Calculated properties

Task: estimate the r2SCAN result for Ni9 Sb1 Si2 (space group P4/mmm) (remark: doubtful: the average over energy may be far from the value at the Fermi level itself, and can even change the other way).
Answer: density of states within about 0.4 eV of the Fermi level 0.588 states/eV per atom

Q: What does SCAN0 give for a Hf dopant on a Zr site (Hf(Zr)) in Br2 Cl4 Rb2 Zr1 (space group I4/m) (1 in every 4 substituted)?
A: The computed widest gap near the Fermi level is 5.502 eV and the computed gap between filled and empty levels is 5.502 eV.
Experiment gives undoped Br2 Cl4 Rb2 Zr1 (alloy, Fm-3m) an optical gap of 3.78 eV (optical band gap).

Q: What does HSE06 give for As1 Hf1 Sb1 Zr1 (space group P63mc)?
A: The density of states within about 0.4 eV of the Fermi level is 0.233 states/eV per atom.

Q: What does LDA give for a Bi dopant on a Be site (Bi(Be)) in B3 BeSe (1 in every 27 substituted) (remark: doubtful: it includes the strain energy of another functional's geometry)?
A: The substitution energy is 4.87 eV.

Q: What does r2SCAN give for a neutral Pd-on-Ge antisite defect (Pd(Ge)) in Ge2 Pd4 Si2 Zr3 (space group C2/m) (cell size N_atoms = 33)?
A: The density of states within about 0.4 eV of the Fermi level is 0.418 states/eV per atom.

Task: estimate the HSEsol result for Pd3 Ti5 V1 (space group Fmm2).
Answer: computed band gap 0.00 eV

Task: estimate the r2SCAN result for a neutral Mg-on-Zn antisite defect (Mg(Zn)) (15-fold site) in Cu6 Mg1 Zn6 (space group P6/mmm) (cell size N_atoms = 39).
Answer: density of states within about 0.4 eV of the Fermi level 0.268 states/eV per atom

Task: estimate the LDA result for Al1 Au4 Ga1 Y6 (space group I4/mmm) (remark: doubtful: it includes the strain energy of another functional's geometry).
Answer: formation energy -0.78 eV per atom

Task: estimate the r2SCAN result for Co2 Fe1 Sb2 Sc1 (space group Pmn21).
Answer: magnetic moment 0.50 μB per atom

Task: estimate the r2SCAN result for a (110) thin film of Cu1 Ti4 Zn1 (~10 Å thick, outermost Cu replaced by Au).
Answer: magnetic moment 0.33 μB per atom

Q: What does PET-OMAD-S (machine-learned potential) give for a neutral In-on-Ga antisite defect (In(Ga)) (site 1 of 2) in Ga1 In1 Sb2 (space group R3m) (32-atom cell, chemical potentials of the pure elements)?
A: The formation energy is 0.07 eV.

Q: What does HSE06 give for a (11-20)-oriented surface of Ga2 Ir2 Mg1 Sc1 (space group P-3m1) (slab thickness = 8.7 Å)?
A: The computed band gap is 0.00 eV.

Task: estimate the r2SCAN result for D011 NiAl3.
Answer: volume 14.3 Å³ per atom

Task: estimate the HISS result for a (100)-oriented surface of Cl2 F2 Fr2 Hg1 (space group I4/mmm) (slab thickness = 9.9 Å).
Answer: computed smallest direct gap 4.978 eV

Task: estimate the HSE06 result for a (101)-oriented surface of Al1 Pd2 Pt1 (space group I4/mcm) (slab thickness = 4.4 Å) (remark: doubtful: it includes the strain energy of another functional's geometry).
Answer: surface energy 1.55 J/m²

Task: estimate the AM05 result for a neutral Sc vacancy in Sc2HfN2 (space group R-3m) (35-atom cell).
Answer: density of states within about 0.4 eV of the Fermi level 0.538 states/eV per atom

Q: What does HSE06 give for a (11-20) thin film of Al1 Au6 Ba2 Mg1 (thickness t ≈ 10 Å (ordered-cell indices), Ag substitution at the outermost Au sites)?
A: The computed band gap is 0.00 eV.

Task: estimate the HSE06 result for a neutral Sn-on-Ga antisite in Zr4GaSnC2 (space group P-6m2) (32-atom cell).
Answer: density of states within about 0.4 eV of the Fermi level 0.267 states/eV per atom

Q: What does r2SCAN give for a neutral Cu-on-Ru antisite defect (Cu(Ru)) in Cu1 Ni1 Ru2 (space group P4/mmm) (cell size N_atoms = 36)?
A: The density of states within about 0.4 eV of the Fermi level is 1.144 states/eV per atom.

Task: estimate the PBEsol result for Cd4 Se7 Te1 Zn4 (space group Pm).
Answer: computed widest gap near the Fermi level 0.551 eV and computed gap between filled and empty levels 0.551 eV

Q: What does PBEsol give for a Ru dopant on a Sr site (Ru(Sr)) in cubic perovskite SrFeO3 (1 in every 8 substituted)?
A: The density of states within about 0.4 eV of the Fermi level is 0.344 states/eV per atom, the spin polarisation near the Fermi level is -34.03 %, the net spin moment of the cell is 26.04 μB and the largest spin moment on one atom is 2.697 μB.

Task: estimate the HSEsol result for Nb1 Ni1 Te5 (space group Cmcm).
Answer: density of states within about 0.4 eV of the Fermi level 0.259 states/eV per atom

Task: estimate the r2SCAN result for Co2 Cu1 F8 Sr1 (space group Cmmm).
Answer: magnetic moment 0.58 μB per atom

Q: What does LDA give for Cd2Si2As3P (space group C2) (remark: doubtful: it includes the strain energy of another functional's geometry)?
A: The energy of mixing from CdSiP2 and CdSiAs2 in the I-42d structure is 2.848 meV/atom.